DFT results

AlC2Ca in P1, #1 was studied in r2SCAN+rVV10, where its ΔEf equals -0.26 eV per atom.
Sb8W17 in P-3m1, #164 (spin polarisation off) was studied in r2SCAN+rVV10, where its ΔEf equals 0.23 eV per atom.
BGa6 in P1, #1 was studied in r2SCAN, where its ΔEf equals 0.09 eV per atom.
Within r2SCAN, Ca3RuO5 in P212121 is found to have a ΔEf of -2.47 eV per atom.
Cu5O4Ru in P2/m, #10 was studied in r2SCAN, where its ΔEf equals -0.52 eV per atom.
Within HSEsol, AgNbRb2S4 in Fddd, #70 is found to have a ΔEf of -1.13 eV per atom.
N2SeTh2 in P-3m1, #164 was studied in r2SCAN, where its ΔEf equals -2.20 eV per atom.
Within r2SCAN+rVV10, RhSb3Zn3 in Cmcm, #63 is found to have a ΔEf of -0.11 eV per atom.
zirconyl oxalate (ZrO(C2O4)) in P-1, #2 was studied in r2SCAN+rVV10, where its ΔEf equals -2.07 eV per atom.
Within r2SCAN, AlO5SbSr2 in Pbcm, #57 is found to have a ΔEf of -2.67 eV per atom.
NdO6RbTa2 in P4/mmm, #123 (spin polarisation off) was studied in r2SCAN, where its ΔEf equals -2.86 eV per atom.
Within r2SCAN+rVV10, ZnAs2 in P21/c (no spin) is found to have a ΔEf of -0.20 eV per atom. Experiment gives ZnAs2 (P21/c) a formation enthalpy of -73.61 kJ/mol (emf of a molten-salt cell).